PBEsol gives CoNiCu [I4mm] a single-crystal elastic constant C12 of 83.88 GPa, a single-crystal elastic constant C13 of 168.5 GPa, a single-crystal elastic constant C33 of 269.8 GPa, a single-crystal elastic constant C44 of 130.9 GPa, a largest atomic spin magnetic moment of 1.628 Bohr magnetons and a Poisson's ratio (Voigt–Reuss–Hill average) of 0.303.

r2SCAN gives ZrNb5CN5 [P3m1] (+3% uniaxial strain along [11-20], other dimensions held) an average nearest-neighbor distance of 2.206 Å, a minimum distance from Nb to its nearest neighbors of 2.164 Å and a distance from Nb to its farthest first-shell neighbor of 2.318 Å.

PBE gives orthorhombic Ni$_2$Ge (+4.5% shear strain between [010] and [001]) an average nearest-neighbor distance of 2.376 Å, a minimum distance from Ge to its nearest neighbors of 2.356 Å and a distance from Ge to its farthest first-shell neighbor of 2.823 Å.

PBE gives Fe [I4/mmm] (+1% biaxial strain in the (001) plane) a lattice constant a of 2.443 Å, a lattice constant c of 3.651 Å, a density of 8.512 g/cc, an average nearest-neighbor distance of 2.443 Å, a minimum distance from Fe to its nearest neighbors of 2.443 Å and a distance from Fe to its farthest first-shell neighbor of 2.513 Å. Experiment gives unstrained Fe (Im-3m) a density of 7800 kg/m³, or 7.8 g/cm³ (purified).

PBEsol gives Nb5CN4 [R-3m] (at 6 GPa) a volume per atom of 10.4 Å³/atom.

PBEsol predicts that AgLi$_3$H$_8$N$_4$ [I$\bar{4}$] (-1.5% biaxial strain in the (001) plane) has a lattice strain Δd/d$_0$ of the (001) planes of 0.880 %.

PBEsol gives OsTcO6 [P4/mmm] (at 16 GPa) a volume per atom of 12.2 Å³/atom.

SevenNet-0 (machine-learned potential) predicts that Sr$_2$ZrVS$_6$ [P$\bar{3}$m1] has a volume per atom of 23.6 Å³/atom.

GW (G0W0 from PBE) predicts that In$_2$AlP$_2$Sb [I$\bar{4}$m2] has a computed energy band gap of 0.77 eV.

PBE gives SrPbHf2O6 [Amm2] an electron effective mass of 0.74 m_e.

GW (G0W0 from PBE) predicts that cubic KAlO$_2$ has a computed direct band gap of 5.277 eV.

PBEsol gives cubic perovskite CaFeO$_3$ [Pm$\bar{3}$m] an average DOS within approximately ±0.2 eV of the Fermi level of 0.225 states/eV per atom and a spin polarisation near the Fermi level of -33.71 %.

rev-vdW-DF2 gives GeSb2Te4 [R3m] (+1.8% shear strain between [1-100] and [11-20]) a strain-induced change in total energy of 0.901 meV atom⁻¹ and a shear stress τ of 0.514 GPa.

r2SCAN gives LaLuO$_3$ [C2/m] (-1% uniaxial strain along [100]) a lattice constant a of 13.29 Å, a b lattice parameter of 3.852 Å, a lattice constant c of 6.430 Å, a density of 8.180 g/cc, an average nearest-neighbor distance of 2.258 Å and a minimum distance from La to its nearest neighbors of 2.358 Å.

PBE predicts that TiFe$_2$Co [Amm2] has a total magnetic moment per atom of 1.18 μ_B/atom.

PET-OMAD-S+D3(BJ) (machine-learned potential) predicts that BaSrHf2O6 [P4/mmm] (uniaxial [110] strain of +2%) has a strain-induced change in total energy of 4.093 meV atom⁻¹ and a stress along the uniaxial loading direction (positive for tension) of 4.733 GPa.

PBE predicts that L12 FeNi3 [Pm-3m] has an average DOS within approximately ±0.2 eV of the Fermi level of 0.732 states/eV per atom, a spin polarisation near the Fermi level of -57.74 % and a largest atomic spin magnetic moment of 2.825 Bohr magnetons. As measured, FeNi3 (Pm-3m) has an ordered moment of 2.75 μB (for Fe, neutron diffraction).

PBE+D3 gives GaP (+1% uniaxial strain along [110]) (remark: doubtful) an electron effective mass of 0.32 m_e. When GaP (F-43m) is measured, the electron mass is 0.25 m_e (n-type, cyclotron mass, B along [100], pulsed-field cyclotron resonance).

GFN1-xTB (tight binding) gives Mo3ReS8 [#187] (-1.2% biaxial strain parallel to (0001)) (remark: doubtful: it relaxed to a cell whose proportions differ from the given one's by over 8%) an average DOS within approximately ±0.4 eV of the Fermi level of 0.215 states/eV per atom, a strain-induced change in total energy of 3.145 meV atom⁻¹ and a mean in-plane stress σ$_∥$ (positive = tensile) of -2.377 GPa.

HSE06@PBE gives BiSbO$_4$ [Cmmm] (+0.8% biaxial strain in the (001) plane) a computed direct band gap of 2.966 eV.

PBE predicts that cubic CaNbO$_3$ has a volume per atom of 13.0 Å³/atom.

PBEsol gives Mg$_7$La [P4/mmm] (+1% biaxial strain in the (001) plane) a volume per atom of 24.8 Å³/atom.

PET-MAD-S 1.6 (machine-learned potential) gives Sb$_2$CS [R3m] a formation energy from the elements of 0.73 eV/atom.

LDA predicts that In$_2$GaAlO$_6$ [Cm] (+2% biaxial strain in the (001) plane) has a volume per atom of 11.6 Å³/atom.

PET-OMAD-S (machine-learned potential) predicts that TaC [F-43m] has a volume per atom of 13.8 Å³/atom. Experiment gives TaC (Fm-3m) a volume of 11.04 Å³/atom (diffraction).

HSE06 gives a freestanding sheet of VS$_2$ (remark: doubtful: the run may have ended in a false, metastable or unconverged electronic or spin state) a largest atomic spin magnetic moment of 1.159 Bohr magnetons.

Stillinger-Weber (force field) predicts that Cd$_6$SSe$_4$Te [P3m1] has a lowest optical phonon frequency at Γ (imaginary shown as negative) of 33.11 1/cm.

LDA gives CoFe [R$\bar{3}$m] (remark: doubtful) a volume per atom of 9.6 Å³/atom. In experiments on CoFe (Pm-3m), the volume is 11.66 Å³/atom (diffraction).

PBE predicts that a sheet of Sn3Se5S (remark: doubtful) has a CBM depth below vacuum of 5.28 eV.

PBE gives ScGa2BP4 [Pm] a volume per atom of 19.6 Å³/atom.

PBE+D3 gives δ′-LiAl$_3$ [Pm$\bar{3}$m] a lowest optical phonon frequency at Γ (imaginary shown as negative) of 217.1 1/cm.

r2SCAN gives TlS [I4/mcm] (remark: doubtful) an average DOS within approximately ±0.4 eV of the Fermi level of 0.226 states/eV per atom.